Crystal	Symmetry	Case	Functional	Result	expt.
Ta3Mo2VC6	Pm	-3% biaxial strain in the (100) plane	SevenNet-0 (machine-learned potential)	cell volume per atom 10.5 Å^3/atom	-
C2 Si1 Ti1	P3m1	-	WC	computed direct band gap 1.306 eV	-
La1 O6 Sc1 Y2	P3m1	-	WC	cell volume per atom 13.4 Å^3/atom	-
theta-CuGa2	P4/mmm	(001) in-plane biaxial strain of +3%	PET-OMat-S (machine-learned potential)	cell volume per atom 16.4 Å^3/atom	unstrained CuGa2 (P4/mmm): volume 15.59 Å³/atom (diffraction)